Calculated properties

Q: What does r²SCAN+rVV10 give for SnSi2CGe2 (I-4m2, No. 119)?
A: The computed band gap E_g is 0.0 eV.

Task: estimate the HSE06@PBE result for Ga5AlN6 (P31m, No. 157) (+2% uniaxial deformation along [11-20]).
Answer: computed band gap E_g 3.2 eV

Q: What does HSE06@PBE give for dolomite-type CaB2SnO6 (external pressure of 12 GPa)?
A: The computed band gap E_g is 6.5 eV.

Task: estimate the DFT-PBE result for Cd3STe2 (P3m1) (remark: doubtful: the gap is so narrow that the bands may be crossed or inverted).
Answer: computed band gap E_g 0.1 eV

Q: What does GW (G0W0 from PBE) give for Ga4TeSe2S (P3m1) (-4.5% biaxial strain in the (0001) plane)?
A: The computed band gap E_g is 0.8 eV.

Q: What does DFT-PBEsol give for Sr2NbTiO6 (P4/mmm) (-1.5% biaxial strain in the (110) plane)?
A: The computed band gap E_g is 0.0 eV.

When GaP (wurtzite, P63mc) is measured, the band gap is 2.13 eV (nanostructure, 4 K).
Task: estimate the PBE0@PBE result for wurtzite gallium phosphide (P63mc, No. 186) (ε_biax = +1.6% in the (10-10) plane, all other strains zero).
Answer: computed band gap E_g 2.6 eV

Q: What does PBE0@PBE give for Mg7ZnO8 (P2/m) (at 4.5 GPa)?
A: The computed band gap E_g is 6.4 eV.

Task: estimate the DFT (LDA) result for BiAsSTe2 (R3m) (on the lattice of BiSbSTe2) (remark: doubtful: the gap is so narrow that the bands may be crossed or inverted).
Answer: computed band gap E_g 0.1 eV

Q: What does HSE06@PBE give for ordered Ge0.75Si0.25O2 (Cmmm, No. 65) (ε_biax = +1.5% in the (001) plane)?
A: The computed band gap E_g is 4.1 eV.

Q: What does vdW-DF-cx give for BaPbAl4Te8 (P422, No. 89) (ε_biax = +3% in the (001) plane)?
A: The computed band gap E_g is 1.5 eV.

Task: estimate the PBE+D3(BJ) result for Si2N2O (Cmc21) (-3% biaxial strain in the (010) plane).
Answer: computed band gap E_g 6.2 eV

Q: What does PBE0@PBE give for In2TeSe (Cm) (+1.12% shear strain between [001] and [010])?
A: The computed band gap E_g is 1.4 eV.

Q: What does LAK give for a sheet of MnBiSbS4?
A: The computed band gap E_g is 1.4 eV.

Task: estimate the r²SCAN+D4 result for La4C2N5 (C2/m, No. 12).
Answer: computed band gap E_g 0.0 eV

Task: estimate the DFT-PBEsol result for Pd3PtGe2V2 (Pm).
Answer: computed band gap E_g 0.0 eV

Task: estimate the DFT-PBE result for a sheet of GeSb2Te4.
Answer: computed band gap E_g 0.3 eV

Task: estimate the RPBE result for ordered Cd0.25Mg0.75S0.5Se0.5 (Cmm2, No. 35).
Answer: computed band gap E_g 2.2 eV

Task: estimate the DFT-r2SCAN result for W4TiN5 (I4/m, No. 87) (external pressure of 3 GPa).
Answer: computed band gap E_g 0.0 eV

Q: What does DFT-PBEsol give for Ga5BN6 (R3, No. 146)?
A: The computed band gap E_g is 2.4 eV.

Q: What does DFT-r2SCAN give for HfSn3O8 (Pm, No. 6) (lattice fixed to that of HfTi3O8)?
A: The computed band gap E_g is 3.0 eV.

Task: estimate the mBJ result for La2ScAlO6 (C2/m, No. 12).
Answer: computed band gap E_g 4.3 eV

Q: What does DFT-PBE give for Pb2SnTe4 (Ama2, No. 40)?
A: The computed band gap E_g is 0.6 eV.

Q: What does PBE+D3 give for ordered In0.5Ga0.25Al0.25N (P3m1, No. 156)?
A: The computed band gap E_g is 0.5 eV.

As measured, BN (P-6m2) at ambient pressure has an optical gap of 6.04 eV (deep-UV cryogenic micro-photoluminescence of the exciton).
Q: What does r²SCAN+rVV10 give for boron nitride (BN) (P-6m2, No. 187) (external pressure of 2 GPa)?
A: The computed band gap E_g is 4.9 eV.

Task: estimate the DFT-r2SCAN result for TiPdSi2 (P4/mmm) (on the lattice of TiNiSi2).
Answer: computed band gap E_g 0.0 eV

Experimentally, unstrained SiO2 (α-quartz, P3121) has a band gap of 8.9 eV.
Task: estimate the PBE0@PBE result for alpha-quartz silica (P3221, No. 154) (ε_biax = -1% in the (0001) plane).
Answer: computed band gap E_g 8.3 eV

Task: estimate the HSE06@PBE result for a sheet of WSeTe (-1.2% biaxial strain in its plane).
Answer: computed band gap E_g 1.8 eV

Task: estimate the PBE0@PBE result for ordered In0.25Ga0.75Se (P3m1, No. 156) (+0.75% uniaxial deformation along [11-20]).
Answer: computed band gap E_g 1.8 eV

Q: What does HSE06@PBE give for In5GaSe5S (P3m1, No. 156) (+1.5% uniaxial deformation along [1-100])?
A: The computed band gap E_g is 0.7 eV.

Q: What does rVV10 give for Sr2CuCl4I2 (I4/mmm)?
A: The computed band gap E_g is 0.0 eV.

As measured, Sn0.125Ge0.875 (alloy, Fd-3m) has a band gap of 0.44 eV (film, 295 K, micro-photoluminescence peak of the direct band-edge emission).
Q: What does SCAN give for ordered Sn0.125Ge0.875 (R3, No. 146) (ε_biax = +3.6% in the (0001) plane, all other strains zero)?
A: The computed band gap E_g is 0.0 eV.